DFT results

Within GGA-PBE, Cs3ScCl6 (cesium scandium chloride) [#225] is found to have a net moment of 0.00 μB/atom.
Fe4Ta2O9 (iron tantalum oxide) [#5] was studied in r2SCAN meta-GGA, where its volume equals 11.1 Å³/atom.
Sn2Mo3O8 (tin molybdenum oxide) [#156] was studied in r²SCAN+rVV10, where its bulk modulus equals 47 GPa.
LiRhB [P63/mmc] was studied in r2SCAN meta-GGA, where its volume equals 13.4 Å³/atom.
Within r2SCAN meta-GGA, GdTaO4 (gadolinium orthotantalate) [#13] is found to have a density of 8.81 g/cm³, an energy above competing phases of -63 meV/atom and a cohesive energy of 7.40 eV/atom.
ReAlGe (rhenium aluminum germanide) [#107] was studied in HSE06 hybrid DFT, where its calculated least direct gap equals 1.12 eV.
Cs2AuO2I [#63] was studied in HSE06 hybrid DFT, where its calculated least direct gap equals 3.63 eV.
Within r2SCAN meta-GGA, NbMoO4 (niobium molybdenum oxide) [#109] is found to have a net moment of 0.00 μB/atom.
Within r²SCAN+rVV10, SbSiI6Cl [P-3] is found to have a net moment of 0.00 μB/atom.
Within GGA-PBEsol, Rh2Sb (rhodium antimonide) [#225] is found to have a mean linear thermal expansion at 300 K in the full quasi-harmonic approximation by PBEsol of 7.8 10⁻⁶/K and a share of the other modes' expansion at 300 K that stiffening modes cancel, by PBEsol of 0.0 %.
Ni(CN)2 [#42] was studied in HSE06 hybrid DFT, where its calculated least direct gap equals 4.46 eV. As measured, Ni(CN)2 (I41/amd) has a band gap of 2.0 eV (powder, diffuse reflectance edge).
rock-salt manganous oxide was studied in r2SCAN meta-GGA, where its largest atomic moment equals 4.17 μB, its magnetisation equals 0.00 T and its lead of parallel spins over the best other order equals -116 meV per magnetic atom. Measurements on it find an ordered moment of 5 μB (for Mn, neutron diffraction).
Mg3WN4 [Pmn21] was studied in r2SCAN meta-GGA, where its volume equals 12.8 Å³/atom.
Within r2SCAN meta-GGA, MgAg4Al3 intermetallic [#229] is found to have a bulk modulus of 96 GPa.
Within r2SCAN meta-GGA, BaMo6S8 [R-3] is found to have a net moment of 0.13 μB/atom.
Ca2MnCrO6 [P21/c] was studied in r2SCAN meta-GGA, where its energy of formation equals -2.65 eV/atom.
Within r2SCAN meta-GGA, CsAs2F7 [#12] is found to have a density of 3.74 g/cm³, an energy above competing phases of 20 meV/atom and a cohesive energy of 3.71 eV/atom.
Within r²SCAN+D4, SbBr4Cl [#2] is found to have a volume of 32.0 Å³/atom.
Within r2SCAN meta-GGA, Zr3Be4Si2 (zirconium beryllium silicide) [#189] is found to have a shear modulus of 115 GPa and a Young's modulus of 269 GPa.
Within r²SCAN+rVV10, NaAlGeO4 [#10] is found to have a net moment of 0.00 μB/atom.
Within r²SCAN+rVV10, Au3Cl3F4 [#2] is found to have a volume of 19.9 Å³/atom.
TiCr2AlC2 (chromium titanium aluminium carbide) [#194] was studied in r2SCAN meta-GGA, where its density equals 5.04 g/cm³ and its cohesive energy equals 5.51 eV/atom. Measurements on it find a density of 5.04 g/cm³ (ceramic).
Within GGA-PBEsol, Ca2BiF7 (calcium bismuth fluoride) [#44] (compare: mixture) is found to have a volume in PBEsol of 12.75 Å³ per atom and a formation energy in PBEsol of -3.287 eV per atom.
Within GGA-PBE, K2ReH6 (potassium rhenium hydride) [#225] is found to have an energy of formation of 0.08 eV/atom.
LiNO3 (lithium nitrate) [#167] was studied in r²SCANh, where its volume equals 9.4 Å³/atom.
Within GGA-PBE, La3Au3Sb4 [I-43d] (compare: elements) is found to have a volume in PBE of 26.84 Å³ per atom and a formation energy in PBE of -0.963 eV per atom.
Within r2SCAN meta-GGA, LiCuRe2O8 (lithium copper rhenium oxide) [#216] is found to have a density of 5.91 g/cm³, an energy above competing phases of 51 meV/atom and a cohesive energy of 5.27 eV/atom.
Within r2SCAN meta-GGA, magnesite (magnesium carbonate) is found to have a bulk modulus of 117 GPa. Measurements on it find a bulk modulus of 114 GPa (Voigt-Reuss-Hill average of ultrasonic constants).
Within GGA-PBE, TiBe12 (titanium dodecaberyllide) [#139] is found to have an energy of formation of -0.14 eV/atom.
La2BeTiO6 (lanthanum beryllium titanium oxide) [#148] was studied in HSE06 hybrid DFT, where its calculated band gap equals 4.79 eV.
YZn3 [Pnma] was studied in GGA-PBE, where its net moment equals 0.00 μB/atom.
Within HSEsol, Cs2CdSnSe4 (cesium cadmium tin selenide) [#121] is found to have an energy of formation of -0.95 eV/atom.